First-principles data

compound & space group & system & expt. & method & remark & electron-phonon resistivity at 300 K [μΩ-cm] \\
\hline
WRuCu₂ & Amm2, No. 38 & - & - & PBEsol & - & 44 \\
Cd₂Zr₂Zn & I4/mmm, No. 139 & constrained to the Mg₂Zr₂Zn lattice & - & PBEsol & - & 27 \\
TaRuPtNi & Pmmm, No. 47 & - & - & PBEsol & - & 19 \\
LaGa₆Si & P4/mmm, No. 123 & - & - & PBEsol & - & 21 \\
Ca3Si5 & P-62m & - & - & PBEsol & - & 62 \\
WCu₄Al₃ & P4/mmm, No. 123 & - & - & r2SCAN & doubtful & 20 \\
Ti4SbN2S & P-6m2 & - & - & PBEsol & - & 28 \\
VW3 & P4/mmm & - & - & PBEsol & - & 4 \\
ZrTa₅C₆ & P3̄m1, No. 164 & - & - & r2SCAN & - & 25 \\
K & Im-3m & +2% biaxial strain in the (001) plane & unstrained K (Im-3m): resistivity 6.15 μΩ cm (273 K) & PBEsol & - & 6 \\
La3ScS4 & Cmmm & on the lattice of La3YS4 & - & r2SCAN & - & 38 \\
WMo7 & Cmmm & - & - & PBEsol & - & 6 \\
Ti₂PtPd & P4/mmm, No. 123 & - & - & PBEsol & - & 18 \\
AgAl3 & Pmmm & - & - & PBEsol & - & 6 \\
ScNiAl & P6̄2m, No. 189 & - & - & PBEsol & - & 35 \\
Mo₂RuAl₃ & P6₃/mmc, No. 194 & - & - & r2SCAN & - & 43 \\
RuRh₂Zn & I4̄m2, No. 119 & - & - & PBEsol & - & 16 \\
Nb2AlMo & P4/mmm & - & - & PBEsol & - & 40 \\
Zr₂V₂CN & P2/m, No. 10 & - & - & PBEsol & - & 40 \\
ordered YIn₀.₅Al₀.₅ & Amm2, No. 38 & constrained to the Y₂InSn lattice & - & PBEsol & - & 49 \\
ordered Hf₀.₅Ti₀.₅IrAuGa & P4̄m2, No. 115 & - & - & PBEsol & - & 123 \\
NiAl₅ & C2/m, No. 12 & - & - & r2SCAN & - & 7 \\
TiP-type ZrAs & P6₃/mmc, No. 194 & under 5 GPa pressure & ZrAs (P63/mmc) at ambient pressure: resistivity 393 μΩ cm (powder, 300 K, four-lead) & PBEsol & - & 27 \\
Ti₂HfN₃ & Immm, No. 71 & constrained to the Ti₂NbN₃ lattice & - & r2SCAN & - & 19 \\
NbO & Pm-3m & at 5 GPa & NbO (NaCl type, Pm-3m) at ambient pressure: resistivity 13 μΩ cm (300 K) & r2SCAN & - & 17 \\
LaCuGa6 & P4/mmm & - & - & PBEsol & - & 17 \\
Hf₂Ta₂CN₃ & P3m1, No. 156 & - & - & r2SCAN & - & 64 \\
Ti2W3CN4 & P3m1 & - & - & PBEsol & - & 33 \\
trigonal BaSi2 & P-3m1 & +1.5% biaxial strain in the (0001) plane, other dimensions held & - & PBEsol & - & 30 \\
W₃In & Pm3̄n, No. 223 & - & - & PBEsol & - & 30 \\
LaPd2Al3 & P6/mmm & - & - & PBEsol & - & 16 \\
CuAg & Fd3̄m, No. 227 & - & - & PBEsol & - & 3 \\